Simulation summary

Task: estimate the HISS result for B$_{6}$C in R-3m (remark: without LO-TO splitting).
Answer: top zone-centre optical mode 1274 cm-1

Task: estimate the DFT-r2SCAN result for ordered Mg$_{0.5}$Zn$_{0.5}$Se in P-4m2 (at 4 GPa).
Answer: κ$_{l}$,avg (300 K) 14.11 W/m-K, lattice thermal conductivity perpendicular to the c axis at 300 K 15.22 W/m-K, lattice thermal conductivity in the c direction at 300 K 11.91 W/m-K and lattice thermal conductivity (κ$_{xx}$ + κ$_{yy}$ + κ$_{zz}$)/3 at 300 K with one isotope per element 14.84 W/m-K

Task: estimate the rVV10 result for ordered GeS$_{1.5}$Se$_{0.5}$ in Pm (+1% biaxial strain in the (100) plane).
Answer: E$_{strained}$ − E$_{unstrained}$ 1.954 meV per atom and mean in-plane stress σ$_{∥}$ (positive = tensile) 1.445 GPa

Q: What does DFT-HSE06 give for Ca$_{5}$Mg in P-6m2?
A: The E$_{form}$ is 0.04 eV per atom.

Task: estimate the DFT-r2SCAN result for rock salt SrO in Fm-3m (+1% uniaxial strain along [110]).
Answer: E$_{strained}$ − E$_{unstrained}$ 0.701 meV per atom and σ$_{uniaxial}$ (tensile > 0) 1.431 GPa

Task: estimate the DFT-PBEsol result for In$_{4}$NP$_{2}$As in Pm.
Answer: cell volume per atom 23.1 Å^3/atom

Q: What does DFT-r2SCAN give for BaSr$_{2}$Ca$_{3}$Si$_{2}$Cl$_{4}$ in C2?
A: The cell volume per atom is 29.9 Å^3/atom.

Q: What does DFT-HSE06 give for VCrB$_{2}$ in Amm2?
A: The computed band gap E$_{g}$ is 0.00 eV.

Task: estimate the LDA (VWN) result for Ca$_{3}$Al in P-6m2.
Answer: density of states within about 0.2 eV of the Fermi energy 1.253 states/eV per atom and mean Fermi speed 2.565 10⁵ m/s

Task: estimate the DFT-HSE06 result for K$_{3}$AuI$_{2}$ in I4/mmm.
Answer: compression modulus 11 GPa

Q: What does DFT-r2SCAN give for Gd$_{2}$Si$_{2}$O$_{7}$ in C2/m (+0.75% biaxial strain in the (100) plane)?
A: The lowest zone-center optical phonon frequency (negative if imaginary) is 76.51 cm-1.

Q: What does DFT-HSE06 give for ScCoNiB2 in I-4m2?
A: The computed band gap E$_{g}$ is 0.00 eV.

Task: estimate the r2SCAN+D3(BJ) result for HfRuI$_{6}$ in P-31m (-0.75% biaxial strain in the (0001) plane).
Answer: E$_{strained}$ − E$_{unstrained}$ 0.321 meV per atom and mean in-plane stress σ$_{∥}$ (positive = tensile) -0.196 GPa

Task: estimate the BEEF-vdW result for Ca$_{4}$CdAs in P4/mmm.
Answer: density of states within about 0.2 eV of the Fermi energy 0.486 states/eV per atom

Q: What does DFT-PBEsol give for LaSb2O4I in P4/mmm?
A: The computed band gap E$_{g}$ is 0.63 eV.

Task: estimate the DFT-r2SCAN result for Ca2CoNiIn4 in Amm2 (remark: doubtful: a missing or small moment may come from starting with too little spin, or none).
Answer: lowest zone-center optical phonon frequency (negative if imaginary) 77.73 cm-1

Q: What does DFT-PBEsol give for HfF$_{4}$ in Fdd2?
A: The volumetric mass density is 5.660 g/cc, the lattice parameter a is 9.507 angstrom and the average distance from the Hf site to its 6 nearest neighbors is 2.026 angstrom.
In the lab, HfF4 (monoclinic, C2/c) shows a density of 7.13 g/cm³.

Q: What does optB88-vdW give for VCrNi$_{8}$ in P4/m?
A: The density of states within about 0.2 eV of the Fermi energy is 1.331 states/eV per atom.

Q: What does DFT-r2SCAN give for NaSnP in P3m1?
A: The cell volume per atom is 25.7 Å^3/atom.

Task: estimate the DFT-HSE06 result for CsKNa$_{2}$Te$_{2}$ in P4mm (-1.2% biaxial strain in the (110) plane).
Answer: cell volume per atom 37.7 Å^3/atom

Q: What does DFT-PBEsol give for ordered Ta$_{1.5}$Nb$_{2.5}$Pt in Amm2?
A: The compression modulus is 210 GPa.

Task: estimate the SevenNet-l3i5 (machine-learned potential) result for MgBePb2As4 in I-4.
Answer: cell volume per atom 27.0 Å^3/atom

Task: estimate the r2SCAN0 result for ordered CdSe$_{0.2}$Te$_{0.8}$ in R3m (-2% biaxial strain in the (0001) plane).
Answer: computed minimum direct band gap 2.079 eV, E$_{strained}$ − E$_{unstrained}$ 6.722 meV per atom and mean in-plane stress σ$_{∥}$ (positive = tensile) -1.632 GPa
When unstrained CdSe0.2Te0.8 (alloy, F-43m) is measured, the band gap is 1.43 eV (photoluminescence).

Q: What does DFT-r2SCAN give for Hf3Pt2Au in P4/mmm?
A: The density of states within about 0.2 eV of the Fermi energy is 0.781 states/eV per atom.

Task: estimate the DFT-HSE06 result for YGaSi$_{2}$O$_{7}$ in C2 (remark: doubtful: it includes the strain energy of another functional's geometry).
Answer: ΔE$_{mix}$ vs. C2/m Y$_{2}$Si$_{2}$O$_{7}$ and C2/m Ga$_{2}$Si$_{2}$O$_{7}$ 13.65 meV per atom

Task: estimate the M06-SX result for Mg2Zn3Se4Te in R3m.
Answer: computed band gap E$_{g}$ 1.66 eV

Task: estimate the rSCAN result for Hf$_{2}$ZrCu in P4/mmm.
Answer: density of states within about 0.2 eV of the Fermi energy 0.767 states/eV per atom and mean Fermi speed 2.842 10⁵ m/s

Task: estimate the DFT-PBEsol result for Ba$_{2}$MgSeO$_{6}$ in Fm-3m.
Answer: Poisson's ratio (Voigt–Reuss–Hill average) 0.242, polycrystalline P-wave velocity 6.105 km s⁻¹, transverse sound velocity v$_{t}$ of the polycrystalline aggregate 3.563 km s⁻¹ and Debye temperature from elastic wave velocities 507.4 K

Q: What does optB88-vdW give for InAlGa2As4 in Cm?
A: The cell volume per atom is 25.3 Å^3/atom.

Q: What does WC give for NbPdPt in I4mm?
A: The cell volume per atom is 15.9 Å^3/atom.

Task: estimate the DFT-r2SCAN result for Sc$_{2}$NiAl in P4/mmm.
Answer: density of states within about 0.2 eV of the Fermi energy 0.557 states/eV per atom, mean Fermi speed 3.565 10⁵ m/s, intraband plasma frequency ω$_{p}$ (isotropic average) 3.734 eV, in-plane Drude plasma frequency 4.312 eV, Drude plasma energy ħω_p along the c axis 2.153 eV and mean ρ$_{0}$ × λ over crystal directions 16.05 10⁻¹⁶ Ω m²

Task: estimate the SevenNet-l3i5 (machine-learned potential) result for AgTlSnF6 in P312.
Answer: modulus of rigidity (Hill average) 6.43 GPa, Young's modulus E in the Hill approximation 17.55 GPa, elastic stiffness coefficient c$_{11}$ 41.38 GPa, elastic stiffness coefficient c$_{12}$ 30.47 GPa, elastic stiffness coefficient c$_{13}$ 16.12 GPa and elastic stiffness coefficient c$_{33}$ 18.58 GPa